First-principles data

## ZrTi2O (space group Cmmm, #65)
r²SCAN results
bulk modulus: 152 GPa

## NiFeV4O12 (space group C2, #5)
r²SCAN results
bulk modulus: 72 GPa

## CaRhBi2 (space group P4/nmm, #129)
LDA results
bulk modulus: 59 GPa

## Pr2Ir3Al (space group R-3m, #166)
r²SCAN results
bulk modulus: 158 GPa

## Lu (space group P63/mmc)
r²SCAN+rVV10 results
bulk modulus: 49 GPa
observed: bulk modulus = 47.6 GPa (CRC handbook value)

## C6H10O2N2·H2O (space group P-1, #2)
r²SCAN+rVV10 results
bulk modulus: 14 GPa

## Sr2Ga2O5 (space group Pbca)
r²SCAN results
bulk modulus: 80 GPa

## TlHg4Se5 (space group R3m, #160)
r²SCAN results
bulk modulus: 45 GPa

## ZrSe3 (space group P21/m, #11)
r²SCAN+D4 results
bulk modulus: 34 GPa

## L12 TmPt3
r²SCAN results
bulk modulus: 200 GPa

## Ni4Pb3Sn (space group Pmmn, #59)
r²SCAN results
bulk modulus: 107 GPa

## BiGa2Te3 (space group Immm, #71)
r²SCAN+rVV10 results
bulk modulus: 48 GPa